Calculations on Be4Se3S [P-43m] (-3% biaxial strain in the (111) plane, other dimensions held) with GFN1-xTB (tight binding) (remark: without LO-TO splitting) yield a top zone-centre optical mode of 685 cm^-1.
With PBE+D3(BJ), we obtain for WMo3S6Se2 [P-6m2] (+2.25% uniaxial strain along [11-20]) an average electron effective mass of 0.65 mₑ.
Calculations on Hf$_{2}$InSc$_{2}$N$_{5}$ [R$\bar{3}$m] with GGA-PBE yield a cell parameter a of 3.236 angstrom, a unit cell dimension c of 43.41 angstrom, a theoretical density of 7.992 g cm⁻³, an average nearest-neighbor distance of 2.270 angstrom, a min. Sc–1NN distance of 2.269 angstrom and a longest Sc bond length in the first coordination shell of 2.275 angstrom.
With GGA-PBEsol, we obtain for SnK$_{5}$As$_{3}$ [P2$_{1}$/c] a harmonic mean of the directional hole effective masses of 0.373 mₑ.
When In0.75Ga0.25P (P63mc) is measured, the band gap is 1.6 eV (nanostructure, 10 K, photoluminescence assigned to band-to-band emission). With GW (G0W0 from PBE), we obtain for ordered In$_{0.75}$Ga$_{0.25}$P [Amm2] (+3.38% shear strain between [100] and [010]) a theoretical band gap E$_{g}$ of 1.1 eV.
Calculations on Re$_{2}$Hf [P6$_{3}$/mmc] (+1.5% biaxial strain in the (0001) plane) with SevenNet-l3i5 (machine-learned potential) yield an elastic strain energy of 2.880 meV atom⁻¹ and a direction-averaged in-plane stress σ$_{ip}$ (positive for tension) of 1.737 GPa.
With PBE+D3(BJ), we obtain for Bi$_{2}$SnP$_{2}$I$_{2}$ [R3m] a density of states N(E) averaged over approximately E$_{F}$ ± 0.2 eV of 0.581 states/eV per atom.
Calculations on Al$_{10}$W$_{3}$MoTi$_{2}$ [P4mm] with DFT-LDA yield a density of states N(E) averaged over approximately E$_{F}$ ± 0.4 eV of 0.559 states/eV per atom.